{"compound": "Ag1 F6 O2", "space_group": "#2", "system": "at 1 GPa", "method": "HSE06+D3(BJ)", "remark": "doubtful: the cell isn't fully relaxed", "cell volume per atom [Å3/atom]": 13}
{"compound": "IrPt3Rh4 intermetallic", "space_group": "#166", "system": "at 3 GPa", "method": "PET-OMat-S (machine-learned potential)", "cell volume per atom [Å3/atom]": 15}
{"compound": "titanium tantalum aluminum nitride (Ti3TaAl2N2)", "space_group": "#156", "method": "GGA-PBEsol", "cell volume per atom [Å3/atom]": 13}
{"compound": "calcium nitride (Ca3N2)", "space_group": "#164", "system": "-1.2% equibiaxial strain in (10-10)", "method": "TPSSh", "cell volume per atom [Å3/atom]": 17}
{"compound": "As3 Bi1 In4", "space_group": "#38", "method": "PET-OMAD-S (machine-learned potential)", "cell volume per atom [Å3/atom]": 30}
{"compound": "CaYCd2 intermetallic", "space_group": "#225", "method": "HSE12s+SOC", "cell volume per atom [Å3/atom]": 27}
{"compound": "GaAl3B2P6", "space_group": "P3m1", "method": "PET-OMAD-S (machine-learned potential)", "cell volume per atom [Å3/atom]": 17}
{"compound": "B3 N2 P1", "space_group": "#119", "method": "r²SCAN", "cell volume per atom [Å3/atom]": 8}
{"compound": "strontium selenide (SrSe2)", "space_group": "#15", "method": "GGA-PBEsol", "cell volume per atom [Å3/atom]": 28}
{"compound": "copper niobium germanide (CuNbGe)", "space_group": "#139", "method": "r2SCAN+SOC", "cell volume per atom [Å3/atom]": 15}
{"compound": "KYSe2", "space_group": "P-3m1", "method": "GGA-PBEsol", "cell volume per atom [Å3/atom]": 28}
{"compound": "B11 TiAg", "space_group": "P4/nmm", "method": "rMS-RPBEl", "cell volume per atom [Å3/atom]": 17, "experimental value": "TiAg (P4/mmm): volume 17.17 Å³/atom (diffraction)"}
{"compound": "Al4 N3 Sb1", "space_group": "#6", "method": "HSE", "cell volume per atom [Å3/atom]": 15}
{"compound": "barium vanadium oxide (Ba2V3O9)", "space_group": "#4", "method": "r2SCAN+D3(BJ)-ATM", "cell volume per atom [Å3/atom]": 15, "experimental value": "volume 14.70 Å³/atom (diffraction)"}
{"compound": "Zr2NbMoN4", "space_group": "Pmm2", "method": "HSE", "cell volume per atom [Å3/atom]": 11}
{"compound": "Cs3Bi2Br9 perovskite", "system": "-3% equibiaxial strain in (0001)", "method": "PET-OMat-S (machine-learned potential)", "cell volume per atom [Å3/atom]": 41, "experimental value": "unstrained Cs3Bi2Br9 (P-3m1): volume 38.79 Å³/atom (diffraction)"}
{"compound": "ordered Mg0.25Cd0.25Hg0.5Te", "space_group": "#111", "method": "PET-OMAD-S+D3(BJ) (machine-learned potential)", "cell volume per atom [Å3/atom]": 33}
{"compound": "ZnSiN2", "space_group": "R3m", "system": "at 2.5 GPa", "method": "PET-OMAD-S+D3(BJ) (machine-learned potential)", "cell volume per atom [Å3/atom]": 10}
{"compound": "gallium aluminum phosphide (GaAl5P6)", "space_group": "#21", "method": "r²SCAN", "cell volume per atom [Å3/atom]": 20}
{"compound": "calcium platinum gallium oxide (Ca2PtGaO6)", "space_group": "#148", "system": "at 4 GPa", "method": "MACE-MPA-0 (machine-learned potential)", "cell volume per atom [Å3/atom]": 11}
{"compound": "galena (PbS)", "space_group": "Fm-3m", "method": "DFT-LDA", "cell volume per atom [Å3/atom]": 25, "experimental value": "volume 26.15 Å³/atom (diffraction)"}
{"compound": "W3Fe5 intermetallic", "space_group": "#123", "method": "r2SCAN-L", "cell volume per atom [Å3/atom]": 13}
{"compound": "Ga2BNSb2", "space_group": "Imm2", "method": "r²SCAN", "cell volume per atom [Å3/atom]": 18}
{"compound": "zinc-blende ZnSe", "space_group": "F-43m", "method": "DFT-LDA", "cell volume per atom [Å3/atom]": 22, "experimental value": "volume 22.55 Å³/atom (diffraction)"}